Computed values

[HSE06 hybrid DFT] ZnCd2Se3 (No. 44): calculated electronic band gap = 1.65 eV [expt.: ZnCd2Se3 (alloy, P63mc): band gap = 1.99 eV (295 K, photoluminescence)]
[r2SCAN meta-GGA] LuY3Si4 (No. 8): formation energy per atom = -0.90 eV/atom